- ZnCdMg6O8 (P4/mmm, No. 123), substitutional phosphorus on the oxygen site (P_{O}) (next to 6 Mg), substitution level 1/16: PBE+D3(BJ) (remark: doubtful: the moment doesn't fit the electron count, so bands are partly filled on this k-mesh) net spin moment of the cell 0.555 μB, largest spin moment on one atom 0.260 μB
- SnHfS4 (P2/m, No. 10), atomically thin sheet, 1-layer: PBE+D3(BJ) cleavage energy 0.3 J/m2
- zincblende mercury selenide (F-43m, No. 216), (110) face, 11.1 Å slab: PBE+D3(BJ) electron affinity 4.9 eV
- NiPtGe2 (P21/m, No. 11), (010) face, 3.6 Å slab: DFT (PBE) (remark: doubtful: it includes the strain energy of another functional's geometry) surface energy 0.9 J/m2
- rocksalt sodium chloride, (110) face, 6.0 Å slab: DFT-LDA calculated band gap 3.9 eV; vs expt.: bulk NaCl (Fm-3m): band gap 9.0 eV
- MoSBr (F-43m, No. 216), neutral bromine on the molybdenum site (Br_{Mo}), periodic cell with 24 atoms: DFT (PBE) (remark: doubtful) net spin moment of the cell 0.977 μB
- Si2GeN4 (P21/m, No. 11), (010) face, 6.0 Å slab: PBE+D3 electron affinity 4.7 eV
- CdCl2 (cadmium chloride) (R-3m, No. 166), atomically thin sheet, 2 monolayers: DFT-LDA calculated band gap 3.5 eV; vs expt.: bulk CdCl2 (R-3m): band gap 6.4 eV (single crystal, near-normal-incidence reflectance)
- TaW2 (Fmmm), (001) surface, 13.5 Å film: WC density of states within about 0.2 eV of the Fermi level 0.591 states/eV per atom
- AgAu4Y (F-43m, No. 216): DFT (PBEsol) lattice constant a 7.692 Å
- Sb2STe2 (R3m, No. 160), atomically thin sheet, 1-layer: PBE+D3(BJ) cleavage energy 0.5 J/m2
- Al2O3 (aluminum oxide) (R-3, No. 148), (11-20) face, 9.6 Å slab: r2SCAN meta-GGA ionization energy 7.6 eV